Computed values

matlockite-type BaFCl, (100) facet, 11.1 Å film | LDA | calculated smallest direct gap 4.898 eV
CsTlAgTiF6 (F-43m) | GGA-PBE | formation energy -2.47 eV/atom
Y2Sc2InN5 (I4/mmm), (110) facet, 7.1 Å film | SevenNet-0 (machine-learned potential) | surface energy 0.88 J/m2
EuPtGa3 (Fmm2) | PBEsol+U | density of states within about 0.4 eV of the Fermi level 0.453 states/eV per atom | spin polarisation near the Fermi level 6.55 % | largest spin moment on one atom 6.704 μB
ordered IrGe0.5Si0.5 (P2_1) | SevenNet-l3i5 (machine-learned potential) | shear modulus (Hill average) 30.17 GPa | Young's modulus (Hill average) 83.86 GPa
IrRh5 (C2/m), (100) facet, 19.9 Å film | RPBE (remark: doubtful: it includes the strain energy of another functional's geometry) | surface energy 1.83 J/m2
Cu2GaBSe4 (I-4) | GGA-PBEsol | lattice constant a 5.392 Å | lattice constant c 10.45 Å
Cu3Sn (P6_3/mmc) | PBEsol+D3 | calculated band gap 0.00 eV; vs expt.: Cu3Sn (Cmcm): band gap 0 eV (metallic, no gap)